With PET-OMAD-S (machine-learned potential), we obtain for Al<sub>2</sub>AsGa<sub>2</sub>Sb<sub>3</sub> (Fmm2) a bulk elastic modulus of 54 GPa.
With PBEsol, we obtain for AlGaInO<sub>6</sub>Sc (R3) a bulk elastic modulus of 200 GPa.
Calculations on Hf<sub>4</sub>N<sub>5</sub>Zr (I4/mmm) with PET-OMat-S (machine-learned potential) yield a bulk elastic modulus of 252 GPa.
With PBE, we obtain for KH (Fm-3m) a bulk elastic modulus of 14 GPa. In experiments on it, the bulk modulus is 15.6 GPa (powder, high-pressure X-ray diffraction).
Calculations on AlBiGaSb (I2<sub>1</sub>2<sub>1</sub>2<sub>1</sub>) with PET-OMat-S+D3(BJ) (machine-learned potential) yield a bulk elastic modulus of 47 GPa.
Calculations on Al<sub>4</sub>As<sub>2</sub>Ga<sub>3</sub>InP<sub>6</sub> (Pm) with GFN1-xTB (tight binding) yield a bulk elastic modulus of 68 GPa.
Calculations on Al<sub>2</sub>As<sub>4</sub>Ga<sub>3</sub>P (R3m) with SevenNet-l3i5 (machine-learned potential) yield a bulk elastic modulus of 63 GPa.
With SevenNet-l3i5 (machine-learned potential), we obtain for As<sub>4</sub>Co<sub>3</sub>HfIr<sub>3</sub> (Amm2) a bulk elastic modulus of 210 GPa.
With Tersoff (force field), we obtain for diamond cubic Si (Fd-3m) a bulk elastic modulus of 98 GPa. Experimentally, it has a bulk modulus of 98 GPa (isothermal).
Calculations on CdSb<sub>2</sub>Sn (P3m1) with PET-OMat-S (machine-learned potential) yield a bulk elastic modulus of 35 GPa.
With PBE+D3, we obtain for zinc-blende GaSb a bulk elastic modulus of 50 GPa. As measured, it has a bulk modulus of 55 GPa (crystalline).
With PBEsol, we obtain for Al<sub>3</sub>GaP<sub>4</sub> (P-43m) a bulk elastic modulus of 86 GPa.